{"compound": "orthorhombic AgFeKO2", "space_group": "Cccm", "method": "PBE+U", "V/N [Å³ per atom]": 17}
{"compound": "rhombohedral Al2NP", "space_group": "R3m", "method": "SevenNet-0 (machine-learned potential)", "V/N [Å³ per atom]": 15}
{"compound": "rhombohedral ordered Sn0.25Si0.25Ge0.5", "space_group": "R3m", "method": "GFN1-xTB (tight binding)", "V/N [Å³ per atom]": 25}
{"compound": "trigonal AsClHg2", "space_group": "P3m1", "method": "DFT (PBEsol)", "V/N [Å³ per atom]": 30}
{"compound": "monoclinic InO3Sc", "space_group": "C2/m", "method": "vdW-DF-cx", "V/N [Å³ per atom]": 13}
{"compound": "double perovskite cesium sodium scandium chloride", "method": "PET-OMat-S+D3(BJ) (machine-learned potential)", "V/N [Å³ per atom]": 29}
{"compound": "orthorhombic chromium vanadate", "space_group": "Cmmm", "method": "MACE-MPA-0 (machine-learned potential)", "V/N [Å³ per atom]": 10, "experiment": "CrVO4 (Cmcm): volume = 11.38 Å³/atom (diffraction)"}
{"compound": "trigonal Al3AsP2", "space_group": "P3m1", "method": "DFT (PBE)", "V/N [Å³ per atom]": 22}
{"compound": "rhombohedral ordered Mg0.375Cd0.625Se0.25Te0.75", "space_group": "R3m", "method": "DFT-LDA", "V/N [Å³ per atom]": 31}
{"compound": "hexagonal Fe6GaSn", "space_group": "P-6m2", "method": "SevenNet-l3i5 (machine-learned potential)", "V/N [Å³ per atom]": 13}
{"compound": "cubic F7Li4Mn", "space_group": "F-43m", "method": "DFT (PBE)", "V/N [Å³ per atom]": 12}
{"compound": "TaNbS4", "space_group": "P-3m1", "system": "+2.4% uniaxial strain along [1-100]", "method": "PBE+D3(BJ)", "V/N [Å³ per atom]": 19}
{"compound": "tetragonal ordered W0.875Mo0.125", "space_group": "P-4m2", "method": "DFT (PBE)", "V/N [Å³ per atom]": 16}
{"compound": "orthorhombic NbSi4Ti", "space_group": "F222", "method": "DFT (PBE)", "V/N [Å³ per atom]": 14}
{"compound": "orthorhombic Cl2I2Ta", "space_group": "Immm", "method": "rev-vdW-DF2", "V/N [Å³ per atom]": 30}
{"compound": "monoclinic Cu3Ni3Sn2", "space_group": "Pm", "system": "-1% strain applied along the [100] axis", "method": "MACE-MPA-0 (machine-learned potential)", "V/N [Å³ per atom]": 14}
{"compound": "trigonal AgInNi2Sb", "space_group": "P3m1", "method": "WC", "V/N [Å³ per atom]": 17}
{"compound": "YCrO3", "space_group": "R3c", "method": "DFT (PBE)", "V/N [Å³ per atom]": 11}
{"compound": "monoclinic O11S2V2", "space_group": "C2/c", "method": "PBE+U", "V/N [Å³ per atom]": 14, "experiment": "O11S2V2 (P21/c): volume = 13.47 Å³/atom (diffraction)"}
{"compound": "VNb2TaO8", "space_group": "P2/m", "system": "-1% uniaxial strain along [100]", "method": "DFT (PBE)", "V/N [Å³ per atom]": 12}
{"compound": "triclinic Cs4MnO7Sn2", "space_group": "P-1", "method": "PBE+U", "V/N [Å³ per atom]": 26}
{"compound": "hexagonal MoSSe", "space_group": "P63mc", "method": "DFT-LDA", "V/N [Å³ per atom]": 18}
{"compound": "monoclinic ordered Sc0.125Ga0.5Al0.375N", "space_group": "Pm", "system": "-2% strain applied along the [100] axis", "method": "r2SCAN meta-GGA", "V/N [Å³ per atom]": 11}
{"compound": "zinc-blende SiGe", "space_group": "F-43m", "system": "-2% uniaxial strain along [111]", "method": "optB86b-vdW", "V/N [Å³ per atom]": 21}